Calculated properties

[PBEsol] Co3RuGeSi3 in R3, no. 146, (0001) in-plane biaxial strain of -1.5%: average volume per atom = 11 Å³ per atom
[rSCAN] L12 TiPd3 in Pm-3m: average volume per atom = 15 Å³ per atom [observed: volume = 13.94 Å³/atom (diffraction)]
[PBEsol] AgNaCl2 in R-3m, no. 166: average volume per atom = 21 Å³ per atom
[PBE] PbSiCSn in P3m1, no. 156: average volume per atom = 23 Å³ per atom
[r2SCAN] KRbAs2F12 in P-1, no. 2, (001) in-plane biaxial strain of +1.6%: average volume per atom = 15 Å³ per atom
[PBE] Ga2In2SeTe3 in Fmm2, no. 42, at 4.5 GPa: average volume per atom = 26 Å³ per atom
[PBE] cubic perovskite strontium titanate, uniaxial strain ε = +0.5% along [001]: average volume per atom = 12 Å³ per atom [observed: unstrained SrTiO3 (Pm-3m): volume = 11.85 Å³/atom (diffraction)]
[PET-OMat-S (machine-learned potential)] SnSiO4 in Pmn21, no. 31: average volume per atom = 10 Å³ per atom
[PBEsol] Pt2ZrY in Amm2, no. 38: average volume per atom = 20 Å³ per atom
[PBEsol] PdRb2C2 in P-3m1, no. 164: average volume per atom = 26 Å³ per atom [observed: volume = 26.30 Å³/atom (diffraction)]
[MACE-MPA-0 (machine-learned potential)] Zr4CN3 in Cmmm, no. 65: average volume per atom = 12 Å³ per atom
[SCAN] MgSnN2 in R3m, at 7.5 GPa: average volume per atom = 13 Å³ per atom
[SevenNet-0 (machine-learned potential)] Zn2SrGe2 in I4/mmm, no. 139, (001) in-plane biaxial strain of -1%: average volume per atom = 21 Å³ per atom
[SevenNet-0 (machine-learned potential)] γ-aluminum hydride, uniaxial strain ε = -1% along [100]: average volume per atom = 10 Å³ per atom [observed: unstrained AlH3 (Pnnm): volume = 9.52 Å³/atom (293 K, diffraction)]
[PET-OMAD-S (machine-learned potential)] InSbS3 in Cm, no. 8, at 0.5 GPa: average volume per atom = 29 Å³ per atom
[PBE] Zn2MgO3 in P3m1, no. 156, (0001) in-plane biaxial strain of +3%: average volume per atom = 13 Å³ per atom
[LDA] AlSc3N4 in Imm2, no. 44: average volume per atom = 12 Å³ per atom
[MACE-MPA-0 (machine-learned potential)] SnSi2Ge3 in Imm2, no. 44, uniaxial strain ε = -1% along [010]: average volume per atom = 24 Å³ per atom
[PET-OMat-S (machine-learned potential)] Al2TlP3 in I-4m2, no. 119: average volume per atom = 23 Å³ per atom
[PBEsol] Nb2Hf3O10 in I4/mmm, no. 139, (001) in-plane biaxial strain of -2.4%: average volume per atom = 10 Å³ per atom
[PBE] B1 magnesium sulfide: average volume per atom = 18 Å³ per atom [observed: volume = 17.61 Å³/atom (diffraction)]
[MEAM (force field)] CoPd in R-3m, no. 166 (remark: not the ground state): average volume per atom = 13 Å³ per atom
[PBEsol] zinc blende beryllium selenide: average volume per atom = 17 Å³ per atom
[PBE] Ta3Hf2C5 in C2/m, no. 12, uniaxial strain ε = -2% along [010]: average volume per atom = 12 Å³ per atom
[PBE] Al9WTa2 in Fmmm, no. 69: average volume per atom = 16 Å³ per atom
[PBE+D3(BJ)] Sn2SSe3 in P3m1, -0.75% biaxial strain in the (0001) plane: average volume per atom = 25 Å³ per atom
[r2SCAN] B1 indium nitride: average volume per atom = 13 Å³ per atom [observed: InN (P63mc): volume = 15.39 Å³/atom (diffraction)]
[PET-OMAD-S (machine-learned potential)] Al2Se3 in P61: average volume per atom = 24 Å³ per atom [observed: Al2Se3 (Cc): volume = 24.63 Å³/atom (diffraction)]
[PBEsol] Sc4AlN5 in I4/mmm: average volume per atom = 11 Å³ per atom
[LDA] CdPbPF in P4/nmm, no. 129: average volume per atom = 19 Å³ per atom
[PBE+U] Pb3EuSrLi in Fmmm, no. 69: average volume per atom = 32 Å³ per atom
[SevenNet-l3i5+D3(BJ) (machine-learned potential)] t-tellurium (remark: doubtful: it relaxed to a cell whose proportions differ from the given one's by over 8%): average volume per atom = 31 Å³ per atom [observed: volume = 33.99 Å³/atom (diffraction)]